Simulation summary

At the MACE-MPA-0 (machine-learned potential) level, Cd substituting for Zn (site 5 of 5) in ZnS (Cm) (1 in 15) shows a substitutional energy of 0.47 eV.

At the rVV10 level, a sheet of CuCrBr4 (P2/m, no. 10) (1L nanosheet) shows an electron work function of 5.17 eV.

At the r²SCAN level, ZnHgSeTe (R3m, no. 160) shows an E_f of -0.39 eV/atom.

According to GGA-PBEsol, a sheet of platinum disulphide has an a of 3.532 angstrom and a thickness between the outermost atoms of 2.434 angstrom.

According to rev-vdW-DF2, a neutral Hf monovacancy (VHf) (site 2 of 3) in Hf3S5Se (P3m1, no. 156) (36 atoms per supercell, pure elements as reference) (remark: doubtful) has an energy of formation of 8.99 eV.

At the GGA-PBEsol level, a neutral As monovacancy (VAs) (next to 4 Ga) in InGa2NAs2 (P3m1, no. 156) (24 atoms per supercell, pure elements as reference) shows an energy of formation of 2.53 eV.

According to vdW-DF-cx, the (010) surface of CaZnF4 (Cmmm) (3.5 Å film) has a specific surface energy of 0.82 J m-2.

At the r²SCAN level, Zn10S6TeSe3 (P1, no. 1) (remark: doubtful: it includes the strain energy of another functional's geometry) shows an E_f of -0.89 eV/atom.

At the GGA-PBEsol level, Cs substituting for Ba in Ba2NbTiO6 (P4/mmm) (1 in 6) (remark: doubtful: it includes the strain energy of another functional's geometry) shows a substitutional energy of 2.82 eV.

According to GGA-PBE, TaMoS4 (Pm, no. 6) has an average DOS within approximately ±0.2 eV of the Fermi level of 0.434 states/eV per atom.

At the PET-OMAD-S+D3(BJ) (machine-learned potential) level, Si5GeN8 (I-4, no. 82) shows a volume per atom of 9.7 Å3/atom.

In experiments on Bi2Te3 (R-3m), the ionisation energy is 5.3 eV (photoemission threshold). At the PBE+D3(BJ) level, a sheet of Bi2Te3 (R-3m) (1 layer) shows an ionization potential (IP) of 5.38 eV.

According to GGA-PBE, the (101) face of TaP4 (P4/mmm, no. 123) (t_film = 8.1 Å) has an average DOS within approximately ±0.2 eV of the Fermi level of 0.556 states/eV per atom.

Measurements on Mg (P63/mmc) find a volume of 23.24 Å³/atom (diffraction). At the MACE-MPA-0 (machine-learned potential) level, elemental magnesium (Cmcm, no. 63) shows a volume per atom of 22.8 Å3/atom.

According to CHGNet 0.3.0 (machine-learned potential), In3GaP4 (Cm, no. 8) has a volume per atom of 24.5 Å3/atom.

At the GGA-PBE level, SrCaTiRuO6 (Pmmm, no. 47) shows a total magnetic moment per atom of 0.02 μB per atom.

According to PBEsol0, BaCaTi2O6 (P4/mmm) has a theoretical E_g of 3.96 eV.

According to PBE+D3(BJ), the (11-20) face of Cd5S3SeTe (R3m, no. 160) (t_film = 8.5 Å) has an ionization potential (IP) of 5.62 eV.

According to mBJ, Na2TaNbO6 (R3m) has an effective mass of electrons of 0.74 m₀.

At the HSE06@PBE level, the (010) face of Al5InP3As3 (Cm, no. 8) (t_film = 6.0 Å) shows an EA of 4.86 eV.

According to r²SCAN, NaSnP (P6_3mc, no. 186) (remark: doubtful: it includes the strain energy of another functional's geometry) has an E_f of -0.38 eV/atom.

At the PET-OMat-S (machine-learned potential) level, the (001) face of TiPtSi (Pnma, no. 62) (t_film = 7.4 Å) shows a specific surface energy of 2.08 J m-2.

At the GGA-PBE level, neutral interstitial O (O_i) in Sn3SiGe4 (Cm, no. 8) (-0.5% biaxial strain in the (11-20) plane of the ordered structure, 32-atom supercell) shows a maximum host-atom displacement Δr_max of 0.569 angstrom.

At the HSEsol level, the (100) face of LiCuO2 (C2/m, no. 12) (t_film = 7.5 Å) shows a theoretical direct gap E_g,dir of 2.536 eV.

At the GGA-PBE level, the (010) surface of CoTe2 (Pnnm) (9.3 Å film) (remark: doubtful: it includes the strain energy of another functional's geometry) shows a specific surface energy of 0.28 J m-2.

According to WC, GaVC2 (P6_3mc, no. 186) (remark: doubtful: it includes the strain energy of another functional's geometry) has an E_f of 0.38 eV/atom.

At the r²SCAN level, monoclinic zirconium(IV) oxide shows a minimum nearest-neighbour distance of 2.058 angstrom.

According to GGA-PBE, the (10-10) surface of MgZnO2 (R-3m) (3.5 Å film) has a mean NN distance of 1.987 angstrom, a geometric slab thickness excluding atomic radii of 2.344 angstrom and a minimum nearest-neighbour distance of 1.963 angstrom.

At the GGA-PBE level, wurtzite SiGe shows an E_f of 0.05 eV/atom.

According to r²SCAN, the (010) surface of Ga3InN4 (Cm) (6.6 Å film) has an EA of 4.36 eV.

According to RPBE, a neutral Ga-on-P antisite in zinc-blende GaP (F-43m) (32-atom cell, Ga-rich) (remark: doubtful: it includes the strain energy of another functional's geometry) has an energy of formation of 2.23 eV.

According to GGA-PBE, the (100) face of cristobalite-type aluminium orthophosphate (I-4, no. 82) (t_film = 7.6 Å) has a specific surface energy of 1.10 J m-2.